Computed values

PBE+U gives PbV2P4O14 [P-1] a ΔEf of -2.65 eV per atom.
DFT-PBEsol predicts that ordered Hf0.25Zr0.5Ti0.25O2 [#82] (uniaxial strain ε = +2% along [110]) has a cell length c of 10.37 Å, a mass per unit volume of 6.842 g/cm³, a mean nearest-neighbor separation of 1.972 Å, a shortest Hf–neighbor distance in the first coordination shell of 2.028 Å, a largest Hf–ligand distance in the first coordination shell of 2.057 Å and a mean transverse normal strain of -0.979 %.
MACE-MPA-0 (machine-learned potential) gives CoNiCu [#156] a volume per atom of 11.3 Å³/atom.
Measurements on SiO2 (P3221) find a volume of 12.57 Å³/atom (diffraction). DFT (LDA) gives SiO2 [I41/amd] a volume per atom of 8.5 Å³/atom.
DFT (LDA) predicts that ordered Co2In0.5Al0.5 [#187] has a ΔEf of 0.06 eV per atom.
DFT-PBE predicts that Cu2O [Pn-3m] (+3% uniaxial strain along [111], other dimensions held) has a frequency of the lowest Γ-point optical mode (negative values denote imaginary frequencies) of 28.01 1/cm.
DFT-PBEsol gives Sn4Se5S3 [Cm] (-2% biaxial strain in the (010) plane) a volume per atom of 24.5 Å³/atom.
PET-OMat-S (machine-learned potential) predicts that ZrSnSe4 [#115] has a frequency of the lowest Γ-point optical mode (negative values denote imaginary frequencies) of 46.34 1/cm.
DFT-r2SCAN gives bilayer iridate Sr3Ir2O7 [#68] (uniaxial strain ε = -1% along [100]) a volume per atom of 13.2 Å³/atom.
DFT-r2SCAN gives Fe3Sn [#194] (spin polarization neglected) a DOS within ~0.2 eV of EF of 2.889 states/eV per atom.
DFT-PBEsol predicts that MoCo2 [#227] has a DOS within ~0.2 eV of EF of 1.679 states/eV per atom, a spin polarization near the Fermi level of -17.37 % and a maximum site-projected spin moment of 0.521 μ_B.
DFT-PBE gives Ge2CO6 [#5] a ΔEf of -1.33 eV per atom.
DFT-PBE predicts that Ga2AlSb3 [#119] has a compression modulus of 45 GPa.
PET-MAD-S 1.6 (machine-learned potential) predicts that ordered In0.5Ga0.5Sb0.5As0.5 [#25] has a Debye temperature from elastic wave velocities of 243.6 K.
HSEsol gives kesterite-type Cu2ZnSnS4 a theoretical lowest direct bandgap of 1.239 eV.
Experiment gives Ti (P63/mmc) a Poisson's ratio of 0.321 (293 K), a longitudinal speed of sound of 6.1 km/s (isotropic) and a transverse speed of sound of 3.125 km/s (298 K). Experiment gives Ti (phase not stated) a Debye temperature of 420 K (low temperature limit). DFT-r2SCAN predicts that face-centered cubic Ti has a c44 of 67.11 GPa, a Poisson's ratio (Voigt–Reuss–Hill average) of 0.346, a polycrystalline longitudinal sound velocity of 6.000 km/s, a polycrystalline shear wave velocity of 2.912 km/s and a Debye temperature from elastic wave velocities of 376.2 K.